First-principles data

full-Heusler Pd₂MnSn was studied in r2SCAN+D4, where its spin magnetic moment μ_S on the manganese atom equals 4.19 Bohr magnetons. As measured, it has an ordered moment of 4.23 μB (for Mn, magnetic and neutron diffraction study).

Within B3LYP, 9R-BaRuO₃ is found to have a mean atomic volume of 14.5 Å^3/atom. In experiments on BaRuO3 (R-3m), the volume is 13.78 Å³/atom (diffraction).

Within r2SCANh, BaMgF₄ [Cmc2₁] is found to have a high-frequency relative permittivity of 2.18.

Within MS2, fayalite (Fe₂SiO₄) is found to have a length of lattice vector a of 9.939 Å, a unit cell dimension b of 5.753 Å and a unit-cell edge length c of 4.601 Å. Experiment gives it a = 4.816, b = 10.447, c = 6.083 Å (olivine, 10 K, Pbnm setting, neutron powder diffraction, on the paper's own axes).

Within r2SCAN, corrected for spin-orbit coupling, skutterudite RhSb₃ is found to have a heat of formation of -0.44 eV/atom. In the lab, it shows a formation enthalpy of -135.2 kJ/mol (powder, high-temperature direct synthesis calorimetry).

Pb₂VO₂(SeO₃)₂Cl [P2₁] was studied in HSE06, corrected for spin-orbit coupling, where its heat of formation equals -1.28 eV/atom.

defect chalcopyrite HgGa₂Se₄ [I-4] was studied in RPBE, where its length of lattice vector a equals 5.998 Å and its unit-cell edge length c equals 11.166 Å. Experiment gives HgGa2Se4 (I-4) a = 5.715, c = 10.78 Å (defect chalcopyrite, 298 K).

Within r²SCAN, AuIn₂ [Fm-3m] is found to have a modulus of elasticity in shear (isotropic) of 21.6 GPa, an isotropic Young's modulus of 58.7 GPa, an isotropic Poisson ratio ν of 0.355, a c11 of 91.4 GPa, a c12 of 55.5 GPa and a c13 of 55.5 GPa.

WCl₆ [R-3] was studied in r2SCAN+D3, where its length of lattice vector a equals 6.096 Å and its unit-cell edge length c equals 16.713 Å. Experimentally, it has a = 6.1, c = 16.71 Å (α).

cubic ScF₃ was studied in r2SCAN0, where its static ε_r equals 6.4.

Within vdW-DF-cx, titanite-type CaSi2O5 [C2/c] is found to have a bulk modulus B_0 of 170 GPa. When it is measured, the bulk modulus is 178.2 GPa (single crystal, single-crystal X-ray diffraction to 5.9 GPa).

Within GGA-PBE, rutile SnO₂ (remark: of the electrons alone, at long wavelengths) is found to have an index of refraction (n) of 2.20 and a birefringence Δn of 0.0629. As measured, it has a refractive index of 2 (at 589 nm) and a size of the birefringence of 0.097 (cassiterite (rutile), at 589 nm).